Calculated properties

Compound & Symmetry & System & experiment & Method & Result \\
\hline
HfZr3C4 & C2/m & - & - & DFT (PBEsol) & density of states within about 0.2 eV of the Fermi level 0.150 states/eV per atom \\
ZrTiCo2As2 & P-4m2 & - & - & PBE0 & calculated smallest direct gap 2.508 eV \\
CdZnSSe & P3m1 & -1% biaxial strain in the (0001) plane & - & DFT (PBE) & lowest optical phonon at the zone centre (negative if imaginary) 46.14 cm⁻¹ \\
HfSiC2 & P63mc & +3% uniaxial strain along [11-20], other dimensions held & - & optB88-vdW & calculated band gap 1.3 eV \\
θ-Al₂Cu & - & - & volume 14.96 Å³/atom (diffraction) & EAM (force field) & volume 15 Å³ per atom \\
magnesium chloride & Pmma & - & MgCl2 (P-3m1): volume 22.68 Å³/atom (diffraction) & PET-OMat-S+D3(BJ) (machine-learned potential) & volume 22 Å³ per atom \\
orthorhombic SiSe2 & Ibam & +1.5% biaxial strain in the (100) plane & - & PBEsol+D3(BJ) & electron effective mass 0.71 electron masses \\
ordered Hf₀.₂₅Ti₀.₇₅O₂ & C2/m & - & - & DFT (PBEsol) & calculated band gap 2.0 eV \\